Calculated properties

[r2SCAN+rVV10] orthorhombic AsPSnZn (I2₁2₁2₁, No. 24): lattice thermal conductivity along a at 300 K by the Boltzmann equation in r2SCAN = 24.48 W/(m K), lattice thermal conductivity along b at 300 K by the Boltzmann equation in r2SCAN = 25.81 W/(m K), lattice thermal conductivity along c at 300 K by the Boltzmann equation in r2SCAN = 23.29 W/(m K), free path beyond which half of the heat is carried at 300 K by the Boltzmann equation in r2SCAN = 713.8 nm, mean lattice thermal conductivity with one isotope of each element at 300 K by the Boltzmann equation in r2SCAN = 25.38 W/(m K), share of the heat-carrying phonons' scattering that is by four-phonon collisions in r2SCAN with dispersion forces at 300 K = 11.7 %; vs expt.: AsPSnZn (alloy, I-42d): thermal conductivity 2.3 W/(m K) (300 K, flash thermal diffusivity)
[DFT-r2SCAN] CaBi2Ta2O9 (Cmc21): lattice thermal conductivity along a at 300 K by the Boltzmann equation in r2SCAN = 0.88 W/(m K), lattice thermal conductivity along b at 300 K by the Boltzmann equation in r2SCAN = 1.84 W/(m K), lattice thermal conductivity along c at 300 K by the Boltzmann equation in r2SCAN = 1.82 W/(m K), free path beyond which half of the heat is carried at 300 K by the Boltzmann equation in r2SCAN = 1.7 nm, mean lattice thermal conductivity with one isotope of each element at 300 K by the Boltzmann equation in r2SCAN = 1.52 W/(m K), share of the heat-carrying phonons' scattering that is by four-phonon collisions at 300 K by the Boltzmann equation in r2SCAN = 17.1 %
[DFT-r2SCAN] SrAl4O7 (C2/c): lattice thermal conductivity along a at 300 K by the Boltzmann equation in r2SCAN = 7.16 W/(m K), lattice thermal conductivity along b at 300 K by the Boltzmann equation in r2SCAN = 6.99 W/(m K), lattice thermal conductivity along c at 300 K by the Boltzmann equation in r2SCAN = 10.79 W/(m K), free path beyond which half of the heat is carried at 300 K by the Boltzmann equation in r2SCAN = 50.7 nm, mean lattice thermal conductivity with one isotope of each element at 300 K by the Boltzmann equation in r2SCAN = 8.38 W/(m K), share of the heat-carrying phonons' scattering that is by four-phonon collisions at 300 K by the Boltzmann equation in r2SCAN = 5.5 %
[DFT-r2SCAN] hexagonal HScSn (P-6m2, No. 187) (remark: without scattering by electrons; metallic, and in good metals electrons carry most of the heat; the lattice part leaves out scattering by electrons, so may be too high): lattice thermal conductivity along a at 300 K by the Boltzmann equation in r2SCAN = 7.69 W/(m K), lattice thermal conductivity along b at 300 K by the Boltzmann equation in r2SCAN = 7.69 W/(m K), lattice thermal conductivity along c at 300 K by the Boltzmann equation in r2SCAN = 6.59 W/(m K), mean lattice thermal conductivity with one isotope of each element at 300 K by the Boltzmann equation in r2SCAN = 7.42 W/(m K), lattice thermal conductivity in its best direction at 300 K by the Boltzmann equation in r2SCAN = 7.69 W/(m K)
[DFT-r2SCAN] MgPdF6 (R-3): lattice thermal conductivity along a at 300 K by the Boltzmann equation in r2SCAN = 9.02 W/(m K), lattice thermal conductivity along b at 300 K by the Boltzmann equation in r2SCAN = 9.02 W/(m K), lattice thermal conductivity along c at 300 K by the Boltzmann equation in r2SCAN = 12.97 W/(m K), free path beyond which half of the heat is carried at 300 K by the Boltzmann equation in r2SCAN = 41.1 nm, mean lattice thermal conductivity with one isotope of each element at 300 K by the Boltzmann equation in r2SCAN = 10.41 W/(m K), share of the heat-carrying phonons' scattering that is by four-phonon collisions at 300 K by the Boltzmann equation in r2SCAN = 8.9 %
[r2SCAN+rVV10] La2OSe2 (P21/c): lattice thermal conductivity along a at 300 K by the Boltzmann equation in r2SCAN = 2.27 W/(m K), lattice thermal conductivity along b at 300 K by the Boltzmann equation in r2SCAN = 2.88 W/(m K), lattice thermal conductivity along c at 300 K by the Boltzmann equation in r2SCAN = 2.63 W/(m K), free path beyond which half of the heat is carried at 300 K by the Boltzmann equation in r2SCAN = 34.0 nm, mean lattice thermal conductivity with one isotope of each element at 300 K by the Boltzmann equation in r2SCAN = 2.59 W/(m K), share of the heat-carrying phonons' scattering that is by four-phonon collisions at 300 K by the Boltzmann equation in r2SCAN = 4.7 %
[DFT-r2SCAN] Mg2VO3 (P-3m1) (remark: without scattering by spins): lattice thermal conductivity along a at 300 K by the Boltzmann equation in r2SCAN = 32.24 W/(m K), lattice thermal conductivity along b at 300 K by the Boltzmann equation in r2SCAN = 32.24 W/(m K), lattice thermal conductivity along c at 300 K by the Boltzmann equation in r2SCAN = 22.33 W/(m K), mean lattice thermal conductivity with one isotope of each element at 300 K by the Boltzmann equation in r2SCAN = 31.12 W/(m K), lattice thermal conductivity in its best direction at 300 K by the Boltzmann equation in r2SCAN = 32.24 W/(m K)
[r2SCAN+rVV10] tetragonal CsTe₄Y (P4/nbm, No. 125): lattice thermal conductivity along a at 300 K by the Boltzmann equation in r2SCAN = 1.45 W/(m K), lattice thermal conductivity along b at 300 K by the Boltzmann equation in r2SCAN = 1.45 W/(m K), lattice thermal conductivity along c at 300 K by the Boltzmann equation in r2SCAN = 0.62 W/(m K), free path beyond which half of the heat is carried at 300 K by the Boltzmann equation in r2SCAN = 22.4 nm, mean lattice thermal conductivity with one isotope of each element at 300 K by the Boltzmann equation in r2SCAN = 1.18 W/(m K), share of the heat-carrying phonons' scattering that is by four-phonon collisions at 300 K by the Boltzmann equation in r2SCAN = 7.1 %